Within PBEsol, the (100) surface of Ga2Ta3 in P4/mbm (10.2 Å film) is found to have a work function φ of 4.47 eV.

Within PBEsol, a (11-20)-oriented surface of C2 Ga1 V1 in P6_3mc (4.9 Å film) is found to have a specific surface energy of 2.09 J m-2.

Within PBEsol, a nanosheet of H1 Si4 (with Br for the outermost H) is found to have an average nearest-neighbor distance of 2.301 Å, a vertical height h between the lowest and highest atoms of 14.72 Å and a dNN between a substituted site and the rest of the film of 2.232 Å.

ordered Na3OBr0.25Cl0.25I0.5 in I4/mmm was studied in PBE, where its directional harmonic mean hole mass ⟨1/mh*⟩⁻¹ equals 1.439 m_0 and its ΔH_mix relative to Na6O2BrI (P4/mmm) and Na6O2ClI (P4/mmm) equals 0.268 meV atom⁻¹.

Within HSE06, cesium at the rubidium position (Cs_{Rb}) in vacancy-ordered double perovskite rubidium hexabromostannate in Fm-3m (1 in 8) (remark: doubtful) is found to have a computed largest Eg near the Fermi energy of 2.393 eV.

Within LDA, a (11-20)-oriented surface of C2 V1 Zr1 in R-3m (7.8 Å film) is found to have a density of states within about 0.2 eV of the Fermi energy of 0.376 states/eV per atom.

A (010)-oriented surface of tantalum pentoxide in Cmmm (6.6 Å film) was studied in PBE, where its valence band maximum below the vacuum level equals 5.62 eV.

Al1 B1 In1 N3 in Cm was studied in MACE-MPA-0 (machine-learned potential), where its B0 equals 145 GPa.

Silicon at the carbon position (Si_{C}) (site 5 of 5) in Al4 C5 Hf1 Zr1 in Cm (1 in 15) was studied in LDA (remark: doubtful: it includes the strain energy of another functional's geometry), where its substitutional energy equals 1.55 eV.

Experimentally, VAl3 (I4/mmm) has a formation enthalpy of -111 kJ/mol (at 298 K, by calorimetry). D022 VAl3 in I4/mmm was studied in r2SCAN, where its E_f equals -0.34 eV atom⁻¹.

Silicon at the phosphorus position (Si_{P}) in Cu1 P1 Sr1 in P6_3/mmc (1 in 8) was studied in r2SCAN, where its a-axis length equals 4.102 Å, its lattice constant c equals 8.630 Å, its mean dopant–neighbour distance over the 3 closest atoms equals 2.371 Å and its change in average atomic volume equals 1.153 %.

A neutral missing tin atom (v_{Sn}) in ordered Sn0.2Ge0.8 in Cm (30-atom cell) was studied in PBE, where its density of states within about 0.4 eV of the Fermi energy equals 0.247 states/eV per atom.

Within PET-OMAD-S (machine-learned potential), a neutral Pt vacancy (site 1 of 2) in PtPd2NiSi4 in Pm (32-atom cell, from the pure elements) is found to have a formation enthalpy of 2.42 eV.

Within vdW-DF, Hf2 Mn1 Sb2 Ta3 in Pm (remark: doubtful: it includes the strain energy of another functional's geometry) is found to have a ΔH_mix relative to Ta3Mn3Sb2 (Pmm2) and Ta3Hf3Sb2 (Pmm2) of -24.68 meV atom⁻¹.

Within PBE, a neutral W-on-Mo antisite (site 2 of 2) in WMo3Te8 in P-6m2 (36-atom cell, from the pure elements) (remark: doubtful: it includes the strain energy of another functional's geometry) is found to have a formation enthalpy of 0.42 eV.

In experiments on bulk BaZrS3 (Pnma), the band gap is 1.92 eV (single crystal, 295 K, band-to-band photoluminescence). A (001)-oriented surface of GdFeO3-type barium zirconium sulfide (10.5 Å film) was studied in HSE06 (remark: doubtful: a label or description may not fit the structure that was computed), where its computed minimum direct energy gap equals 1.835 eV.